DFT results

crystal & space group & system & functional & remark & result & lab value \\
\hline
ZrPt$_{2}$Se$_{5}$Te & Cm & free-standing 2D crystal, number of layers: 2 & r2SCAN+D3(BJ) & doubtful & electron affinity 4.52 eV & - \\
Sc$_{2}$Co$_{3}$Si & P6$_{3}$/mmc & substitutional In impurity at the Si site (In$_\text{Si}$), substituted fraction x = 1/6 & PBEsol & - & density of states within about 0.4 eV of the Fermi level 1.013 states/eV per atom & - \\
VW$_{2}$CN$_{2}$ & P$\bar{6}$m2 & (11$\bar{2}$0) facet, 8.5 Å thin film & r2SCAN & - & surface energy 3.28 J/m2 & - \\
KNa$_{2}$VO$_{4}$ & I$\bar{4}$2m & (100) facet, 14.3 Å thin film & HSE06 & - & computed band gap 5.02 eV & - \\
Hf$_{2}$TaNb$_{3}$W$_{2}$Si$_{4}$ & Pm & - & PBEsol & - & volume 16.0 Å³/atom & - \\
WAlO4 & C2/m & - & HSE06 & - & computed smallest direct gap 2.393 eV & - \\
MoW$_{11}$S$_{6}$Te$_{18}$ & P31m & - & HSE06 & - & computed widest gap near the Fermi level 0.466 eV; computed gap between filled and empty levels 0.466 eV & - \\
Ta$_{2}$NbGa$_{2}$ & P4/mbm & (100) facet, 3.4 Å thin film & r2SCAN & - & density of states within about 0.2 eV of the Fermi level 0.868 states/eV per atom & - \\
gold monoiodide & C2/m & - & PBEsol+D3(BJ) & - & volume 31.3 Å³/atom & AuI (P42/ncm): volume = 32.48 Å³/atom (diffraction) \\
La$_{2}$PtSe & P6$_{3}$/mmc & (11$\bar{2}$0) facet, 6.2 Å thin film & r2SCAN & - & surface energy 0.93 J/m2 & - \\
Mg3Cd3Zn2O8 & Amm2 & neutral Mg-on-Cd antisite (site 1 of 2), 32-atom cell, from the pure elements & MACE-MPA-0 (machine-learned potential) & - & formation energy -3.46 eV & - \\
Au$_{2}$Ag$_{3}$ & C2/m & - & r2SCAN & - & mean distance from Au to its 12 nearest neighbours 2.908 Å & - \\